DFT results

3R-niobium disulphide | rVV10 | volume 20.0 Å³/atom
LaMn2Ge2N (#65), +2% biaxial strain in the (001) plane, other dimensions held | HSE03 | calculated band gap 0.00 eV
ScInS2 (#160) | PET-OMAD-S (machine-learned potential) | volume 21.5 Å³/atom
ScV2B6 (#191) | PET-OMat-S (machine-learned potential) | lowest optical phonon at the zone centre (negative if imaginary) 275.8 cm⁻¹
InNiO2 (#12) | PBEsol+DMFT | largest lasting moment of a d shell in the paramagnet 1.040 μB | largest instantaneous moment of a d shell 1.521 μB | mass enhancement of the quasiparticles 3.172
Sr2AlBiO6 (I4/m) | SevenNet-0 (machine-learned potential) | lowest optical phonon at the zone centre (negative if imaginary) -50.42 cm⁻¹
Sn3ZnO4 (#38) | LAK | calculated smallest direct gap 2.298 eV
rocksalt barium monoxide | DFT (r2SCAN) | static permittivity 58.8; vs lab value: static permittivity 34 (dielectric measurement up to radio frequencies)
Mn2SnSe4 (Cmmm) | r2SCAN+rVV10 | volume 22.6 Å³/atom
ScRhAu2 (#123) | DFT (r2SCAN) | resistivity from phonons at 300 K (in the basal plane) 13.19 μΩ cm | resistivity from phonons at 300 K (along c) 28.05 μΩ cm | electron-phonon coupling constant λ 0.157 | electrons' mean free path at 300 K 35.26 nm
TaRhPdAg (#47) | optPBE-vdW | lowest optical phonon at the zone centre (negative if imaginary) 78.91 cm⁻¹
CsLiSe (#187) | hybrid DFT (HSE06) | calculated band gap 3.11 eV
SrAg2S2 (#139) | DFT (PBEsol) (remark: doubtful) | hole mass (harmonic mean over directions) 0.563 m_e
AuInSn (#216) | PBEsol+D3 | calculated band gap 0.00 eV
CrWPt8Pd2 (#69) | DFT (LDA) (remark: doubtful: it includes the strain energy of another functional's geometry) | energy of formation -0.15 eV/atom
La2HfZrO7 (#8) | DFT (r2SCAN) | mean distance from Zr to its 4 nearest neighbours 1.996 Å | mean distance from Hf to its 4 nearest neighbours 1.984 Å
Ba2HgO2Br2 (#12) | SevenNet-l3i5+D3(BJ) (machine-learned potential) | bulk modulus 38 GPa
VFe2 (#71) | DFT (PBEsol) (remark: doubtful; without LO-TO splitting) | top optical phonon 292 cm-1
InAl3AsSb3 (#6) | DFT (PBEsol) | shear modulus (Hill average) 28.02 GPa | Young's modulus (Hill average) 71.62 GPa | Poisson's ratio (Hill average) 0.278 | Vickers hardness (empirical estimate) 4.231 GPa | longitudinal speed of sound in a polycrystal 4.457 km/s | transverse speed of sound in a polycrystal 2.471 km/s
c-Zr3N4 (I-43d), +2% biaxial strain in the (001) plane | PET-OMat-S (machine-learned potential) (remark: without LO-TO splitting) | top optical phonon 632 cm-1
Ta3NbC2 (Pm) | PET-OMAD-S (machine-learned potential) | volume 13.6 Å³/atom
Mg2Zn3O5 (#119), at 3 GPa | DFT (r2SCAN) | change in volume -2.016 %
chalcopyrite magnesium germanium diarsenide | DFT (PBEsol) | highest zone-centre vibration of the computed cell 288.5 cm⁻¹
In3Ga2As5 (R3m), +3% biaxial strain in the (0001) plane | DFT (r2SCAN) | lattice constant a 4.322 Å | lattice constant c 50.76 Å | density 5.208 g/cm³ | mean distance to the nearest neighbour 2.558 Å | shortest distance from As to its first shell of neighbours 2.454 Å | longest distance from As to its first shell of neighbours 2.650 Å
FrInO2 (#122), +2% uniaxial strain along [100] | DFT (r2SCAN) (remark: without LO-TO splitting) | top optical phonon 682 cm-1
TaRhPb (#216) | DFT (LDA) | mean electron mass 0.26 m_e
IrPdCuGa (#216), +1% biaxial strain in the (001) plane | SOGGA | density of states within about 0.2 eV of the Fermi level 0.353 states/eV per atom | mean Fermi velocity 5.631 10⁵ m/s | energy relative to the unstrained cell 1.437 meV/atom | mean in-plane stress, positive in tension 1.933 GPa
ZnCd4SSe4 (#44) | DFT (PBEsol) | bulk modulus 56 GPa
Cu2SnTe3 (#44), +3% biaxial strain in the (010) plane, other dimensions held | DFT (PBEsol) | density of states within about 0.2 eV of the Fermi level 0.189 states/eV per atom | energy relative to the unstrained cell 18.43 meV/atom | mean in-plane stress, positive in tension 3.258 GPa
Ti2Ni3 (#12) | DFT (r2SCAN) | phonon-limited resistivity at 300 K 84.6 μΩ cm
LaAuTe2 (#58) | DFT (PBEsol) | elastic Debye temperature 113.8 K
SrTl (#221) | LDA (VWN) | density of states within about 0.2 eV of the Fermi level 0.572 states/eV per atom | mean Fermi velocity 7.655 10⁵ m/s